WMoO4 in P-6m2 by rev-vdW-DF2 → density ρ 8.253 g cm⁻³, avg. NN distance r_NN 2.044 Å, a-axis length 2.825 Å, c lattice constant 10.01 Å, O-site bond length averaged over the 3 nearest neighbours 2.044 Å
Sn₄Si₄C₅Ge₃ in Pm, -0.75% equibiaxial strain in (100) by r2SCAN → DOS within ~0.4 eV of E_F 0.121 states/eV per atom, energy difference ΔE with respect to the unstrained lattice 1.395 meV per atom, mean in-plane stress σ_∥ (positive = tensile) -1.813 GPa
4H-silicon carbide in P6₃mc, (10-10) in-plane biaxial strain of -1.5%, no out-of-plane cell relaxation by PBE → hole effective mass m_h* harmonically averaged over directions 0.600 m_e; vs experiment: unstrained SiC (4H, P63mc): hole mass 1 m_e (density-of-states)
CsPbBr₃ (cesium lead bromide) in I4/mcm by PET-MAD-S 1.6 (machine-learned potential) → formation enthalpy -1.62 eV per atom
Zr₄Ru₂N in Fd-3m by PET-OMat-S+D3(BJ) (machine-learned potential) → V/N 16.5 A^3/atom
Ge2PBr, sheet by PBE → a-axis length 3.780 Å, lattice constant b 4.611 Å, avg. NN distance r_NN 2.505 Å, thickness between the outermost atoms 8.652 Å, shortest Ge–neighbor distance in the first coordination shell 2.422 Å, longest center-to-vertex distance in the Ge coordination polyhedron 2.969 Å
ilmenite-type zinc metastannate by rigid-ion Morse (force field) (remark: without LO-TO splitting) → top zone-centre optical mode 756 cm^-1
TiPtSi in Pnma, -0.8% equibiaxial strain in (001) by PET-OMAD-S (machine-learned potential) (remark: without LO-TO splitting) → top zone-centre optical mode 443 cm^-1
CuAgCr₂Ti₂S₈ in Imm2, uniaxially strained by +3% along [100] by LDA → net magnetic moment μ 0.43 Bohr magnetons per atom
HgZn₂SeTe₂ in P3m1, +4.5% equibiaxial strain in (10-10) by PBEsol → softest optical mode frequency at q = 0 (negative if unstable) 29.63 cm^-1
MgZn3O4 in Pmm2 by HSE06 → computed lowest direct bandgap 2.833 eV; vs experiment: MgZn3O4 (alloy, P63mc): band gap 3.83 eV (film, optical absorption)
SnW2O8 in Cmmm by CHGNet 0.3.0 (machine-learned potential) → polycrystalline shear modulus in the Voigt-Reuss-Hill approximation 99.04 GPa, polycrystalline Young's modulus (Hill) 260.6 GPa, isotropic Poisson ratio (VRH) 0.316, longitudinal sound velocity v_l (polycrystalline) 6.959 km s⁻¹, speed of sound (shear waves, polycrystal) 3.610 km s⁻¹, θ_D^el 522.5 K